Computed values

HSE06 hybrid DFT run on Cs2NaIrCl6 (space group Fm-3m) finished: calculated VBM–CBM gap = 3.1 eV
SOGGA run on FePd2Ni5 (space group I4/mmm), at 6 gigapascals finished: net magnetization = 0.8 Bohr magnetons per atom
GGA-PBEsol run on MgHgCdS3 (space group P3m1), on the lattice of MgHgZnS3 finished: calculated minimum direct band gap = 0.853 eV
HSE06+D3(BJ) run on TaSn3S8 (space group P-3m1), -1.5% biaxial strain in the (0001) plane, other dimensions held finished: calculated VBM–CBM gap = 0.0 eV
r2SCAN+rVV10 run on SnIn2Se4 (space group R3m), ordered R3m structure with 10% unlike-atom pairs finished: V/N = 26 A^3/atom
r2SCAN meta-GGA run on La3Ni2Sn7 (space group Cmmm) finished: longest La–X distance (X = first-shell neighbor) = 3.628 Å
r2SCAN+SOC run on Cr4Fe (space group I4/m) finished: density of electronic states g(E) within roughly 0.2 eV on either side of the Fermi level = 0.797 states/eV per atom, largest local spin magnetic moment μ_spin = 2.383 μ_B, maximum absolute m_orb over all atomic sites = 0.040 μ_B
GGA-PBEsol run on CaRuFeP2 (space group I-4m2) finished: density of electronic states g(E) within roughly 0.2 eV on either side of the Fermi level = 0.376 states/eV per atom, G_Hill = 90.92 GPa, Hill-averaged Young's modulus = 217.3 GPa, c11 = 295.3 GPa, c12 = 106.2 GPa, c13 = 57.74 GPa
PET-OMAD-S (machine-learned potential) run on InAl7N2P6 (space group Pmm2), +1.2% uniaxial strain along [010] finished: ΔE vs. the undeformed cell = 1.119 meV/atom, tension-positive uniaxial stress = 1.653 GPa
GFN1-xTB (tight binding) run on PtNb2S6 (space group C2/m), at 2 gigapascals (remark: doubtful: it relaxed to a cell whose proportions differ from the given one's by over 8%) finished: V/N = 15 A^3/atom
TASK run on Hf4Fe3Ir (space group P4/mmm) finished: net magnetization = 0.4 Bohr magnetons per atom
HSE06+D3 run on H4GeNBr3 (space group R3) finished: V/N = 21 A^3/atom
r2SCAN+D3(BJ) run on β-indium monoselenide (space group P63/mmc), -2% uniaxial strain parallel to [0001] (remark: without LO-TO splitting) finished: maximum zone-center phonon frequency (no LO-TO splitting) = 229 cm^-1 [measured: unstrained InSe (P63/mmc): highest zone-centre phonon 226.7 cm⁻¹ (single crystal, Raman)]
TASK run on SrIrRhO6 (space group P312) finished: calculated VBM–CBM gap = 0.0 eV
PBEsol+D3(BJ) run on C18H10S4 (space group P-1) finished: calculated VBM–CBM gap = 1.0 eV
GGA-PBEsol run on CaCN2 (calcium cyanamide) (space group P63/mmc) finished: electron band mass = 0.60 m_e